First-principles data

According to PET-OMat-S (machine-learned potential), Sr₁₀As₅ClBr₄ (R3̄m) has a shear modulus (Hill average) of 14.98 GPa, a Young's modulus (Hill average) of 37.61 GPa, an elastic constant C11 of 55.07 GPa, an elastic constant C12 of 16.41 GPa, an elastic constant C13 of 14.66 GPa and an elastic constant C33 of 34.94 GPa.
At the PBEsol level, Cd₄Hg₂SeS₅ (P3m1) (ε_biax = +4.5% in the (112̄0) plane) shows a volume of 27 Å³ per atom.
According to PBE+D3(BJ), WSnS₂Se₂ (P6̄m2) has a volume of 21 Å³ per atom.
According to LDA, Na₃As (P6₃/mmc) (lattice fixed to that of Na₃Sb) has a lowest optical phonon at the zone centre (negative if imaginary) of 53.78 cm⁻¹.
According to PET-OMat-S (machine-learned potential), MgLa2P2Te (P-6m2) has a volume of 34 Å³ per atom.
When unstrained InGaO3 (P63/mmc) is measured, the volume is 11.42 Å³/atom (diffraction). According to PBEsol, InGaO3 (Cm) (-0.8% uniaxial strain along [001]) has a volume of 12 Å³ per atom.
At the PBE level, ZrWC (P3m1) shows a lowest optical phonon at the zone centre (negative if imaginary) of 128.6 cm⁻¹.
According to PBEsol, a freestanding sheet of Pt₂SSe₃ (remark: doubtful) has an electron affinity of 4.2 eV.
At the PBE+D3(BJ) level, BaSb₂ (Pa3̄) shows a calculated band gap of 0.0 eV.
At the PBEsol level, IrRh₂Sn (I4/mmm) (+2.4% [001] uniaxial strain) shows a density of states within about 0.2 eV of the Fermi level of 1.182 states/eV per atom, a mean Fermi velocity of 2.240 10⁵ m/s, an energy relative to the unstrained cell of 6.085 meV/atom and a uniaxial stress, positive in tension of 5.562 GPa.
According to PBE, In (Im3̄m) has a density of states within about 0.2 eV of the Fermi level of 0.489 states/eV per atom, a mean Fermi velocity of 13.73 10⁵ m/s, an elastic constant C11 of 34.24 GPa, an elastic constant C12 of 34.18 GPa and an elastic constant C44 of 9.02 GPa.
When ZrO2 (baddeleyite, P21/c) is measured, the size of the birefringence is 0.07 (greatest minus least index). According to PBE, ZrO2 (P42/nmc) (remark: doubtful) has a lowest optical phonon at the zone centre (negative if imaginary) of 73.18 cm⁻¹ and a birefringence (extraordinary less ordinary index) of -0.158.
According to PBEsol, FeSb (Cmcm) (-2.4% (001) biaxial strain, out-of-plane dimension fixed) has a mean distance to the nearest neighbour of 2.519 Å, a shortest distance from Fe to its first shell of neighbours of 2.489 Å and a longest distance from Fe to its first shell of neighbours of 2.550 Å.
According to PBE, In₂PAs (R3̄m) has a formation energy of 0.0 eV per atom.
At the PBE level, Ti8Si5Ge3 (Cm) (at 8 GPa) shows a volume of 15 Å³ per atom.
As measured, unstrained SiC (6H, P63mc) has a density of 3.21 g/cm³. As measured, unstrained SiC (moissanite, P63mc) has a = 3.08, c = 15.07 Å (6 formula units per cell). At the PBE level, 6H-SiC (P63mc) (+0.8% biaxial strain in the (0001) plane) shows a lattice constant a of 3.125 Å, a lattice constant c of 15.19 Å, a density of 3.111 g/cm³, a mean distance to the nearest neighbour of 1.904 Å, a shortest distance from C to its first shell of neighbours of 1.902 Å and a longest distance from C to its first shell of neighbours of 1.911 Å.
According to PBE, beta-Ge₃N₄ (P6₃/m) has a calculated band gap of 1.8 eV.
At the LDA (VWN) level, Sc₅Al₃N₈ (Pm) shows a calculated smallest direct gap of 0.365 eV.
According to SevenNet-l3i5 (machine-learned potential), NaLiTaNbO₆ (R3) has a volume of 12 Å³ per atom.
When BN (hexagonal, P63/mmc) at ambient pressure is measured, the band gap is 5.9 eV. According to GFN1-xTB (tight binding), h-BN (P6₃/mmc) (pressurized to 6 GPa) has a calculated band gap of 2.4 eV.
According to PBEsol, SnCO₄ (Cc) (ε_biax = -1% in the (001) plane) has a longest distance from C to its first shell of neighbours of 1.426 Å and a strain normal to the (001) plane of 0.575 %.
When unstrained SrTiO3 (Pm-3m) is measured, the volume is 11.91 Å³/atom (diffraction). According to rev-vdW-DF2, SrTiO₃ (R3m) (ε_biax = +0.75% in the (112̄0) plane) has a volume of 12 Å³ per atom.
At the rigid-ion Morse (force field) level, Sc₂O₃ (R3m) shows an energy relative to the Pna21 structure of 72.60 meV/atom.
According to TPSS, Ti₅RuAl₁₀ (P4mm) (remark: doubtful: it includes the strain energy of another functional's geometry) has a formation energy of -0.5 eV per atom.